wurtzite beryllium oxide (P6_3mc, No. 186), external pressure of 6 GPa by DFT (PBEsol) -> volume per atom 6.7 Å³/atom; vs expt.: BeO (P63mc) at ambient pressure: volume 6.90 Å³/atom (diffraction)
griceite (lithium fluoride), [001] axis strained uniaxially by +3% by PET-MAD-S 1.6 (machine-learned potential) -> volume per atom 8.2 Å³/atom; vs expt.: unstrained LiF (Fm-3m): volume 8.17 Å³/atom (diffraction)
Zr2TiN3 (P-3m1, No. 164) by DFT (PBEsol) -> volume per atom 11.0 Å³/atom
In3AlAs4 (P-4m2) by PET-OMAD-S (machine-learned potential) -> volume per atom 26.8 Å³/atom
B2 RuAl (Pm-3m), +0.8% biaxial strain in the (001) plane by DFT (PBEsol) -> volume per atom 13.3 Å³/atom; vs expt.: unstrained RuAl (Pm-3m): volume 13.39 Å³/atom (diffraction)
NbTaAl2 (I4/mmm) by PET-OMAD-S (machine-learned potential) -> volume per atom 16.4 Å³/atom
NaCl-type sodium iodide by PET-OMAD-S (machine-learned potential) -> volume per atom 32.9 Å³/atom; vs expt.: volume 33.90 Å³/atom (diffraction)
Ga2Y (P6/mmm, No. 191) by rSCAN -> volume per atom 20.8 Å³/atom; vs expt.: volume 21.10 Å³/atom (diffraction)
NbP (niobium phosphide) (I4_1md, No. 109) by PET-OMAD-S (machine-learned potential) -> volume per atom 15.6 Å³/atom
fluorite-type LaH2 (Fm-3m), at 5 GPa by PET-OMat-S (machine-learned potential) -> volume per atom 14.0 Å³/atom; vs expt.: LaH2 (Fm-3m) at ambient pressure: volume 15.17 Å³/atom (diffraction)
InPdLi2 (F-43m, No. 216) by rev-vdW-DF2 -> volume per atom 16.3 Å³/atom
Ga3N2As (P3m1, No. 156) by DFT (PBEsol) -> volume per atom 14.7 Å³/atom
AlB2N2P (P3m1, No. 156), under biaxial strain of +0.75% in the (0001) plane by PET-OMat-S (machine-learned potential) -> volume per atom 9.7 Å³/atom
cadmium metagermanate ilmenite by DFT (LDA) -> volume per atom 11.0 Å³/atom; vs expt.: CdGeO3 (C2/c): volume 12.98 Å³/atom (diffraction)
AlB2-type niobium diboride (P6/mmm, No. 191) by SCAN -> volume per atom 9.2 Å³/atom
AgCd (Pm-3m) by DFT (PBEsol) -> volume per atom 18.1 Å³/atom; vs expt.: volume 18.46 Å³/atom (diffraction)